First-principles data

Ge2 Hf1 N4 in Pm, monoclinic
functional: DFT-LDA
theoretical smallest direct gap: 1.696 eV

C4 Si3 Sn1 in P$\bar{4}$3m, cubic, uniaxial strain ε = -0.8% along [111]
functional: DFT (PBE)
theoretical smallest direct gap: 1.782 eV

hexagonal diamond Si, [0001] axis strained by +2.4%, remaining dimensions unchanged
functional: GW (G0W0@LDA)
theoretical smallest direct gap: 1.774 eV
expt.: unstrained Si (phase not stated): smallest direct gap 3.4 eV (4 K)

ice VIII (H$_{2}$O), (001)-plane biaxial strain: +1%, cell clamped out of plane
functional: HSE06@PBE
theoretical smallest direct gap: 7.478 eV
expt.: unstrained H2O (ice, P63/mmc): optical gap 7.4 eV (ultraviolet absorption edge)

WMoSe4 in P-6m2, at 4 GPa
functional: rev-vdW-DF2
theoretical smallest direct gap: 1.379 eV
expt.: WMoSe4 (alloy, P63/mmc) at ambient pressure: smallest direct gap 1.56 eV (optical absorption at room temperature)

As1 Sc1 Se2 Te1, 2D sheet
functional: DFT (PBE)
theoretical smallest direct gap: 0.297 eV

Al2 As3 Ga1 in Imm2, orthorhombic
functional: DFT (PBE)
theoretical smallest direct gap: 1.191 eV

Ge1 O4 Si1 in Cmmm, orthorhombic, uniaxial strain ε = +2.4% along [001]
functional: PBE0@PBE
theoretical smallest direct gap: 5.612 eV

Al4 As3 Sb1 in Pmm2, orthorhombic
functional: PBE+D3(BJ)
theoretical smallest direct gap: 0.888 eV

In1 Mn2 Na1 S4 in I$\bar{4}$2m, tetragonal
functional: HSE06 hybrid DFT
theoretical smallest direct gap: 3.283 eV
largest spin moment on one atom: 4.413 μB

Cd1 Mg3 O4 in Pm$\bar{3}$m, cubic, under biaxial strain of -1% in the (111) plane
functional: HSE06 hybrid DFT
theoretical smallest direct gap: 4.578 eV

Al1 Ga2 N3 in Cm, monoclinic, (100)-plane biaxial strain: -4.5%, cell clamped out of plane
functional: DFT (PBE)
theoretical smallest direct gap: 2.884 eV
expt.: Al1 Ga2 N3 (alloy, P63mc): band gap 4.09 eV (film, photoluminescence peak)

rutile SnO$_{2}$ in P4$_{2}$/mnm, tetragonal, uniaxial strain ε = +2% along [001]
functional: GW (G0W0@PBE)
theoretical smallest direct gap: 2.243 eV
expt.: SnO2 (P42/mnm): band gap 3.5 eV (n-type electrode)

rock-salt GaN, under biaxial strain of -1.5% in the (001) plane
functional: DFT-LDA
theoretical smallest direct gap: 3.033 eV
expt.: unstrained GaN (hexagonal, P63mc): band gap 3.4 eV

rock-salt MgS in Fm$\bar{3}$m, cubic, under biaxial strain of -1% in the (001) plane
functional: B3LYP
theoretical smallest direct gap: 5.516 eV

Sc2O2Se in I4/mmm, at 10 GPa
functional: rev-vdW-DF2
theoretical smallest direct gap: 2.050 eV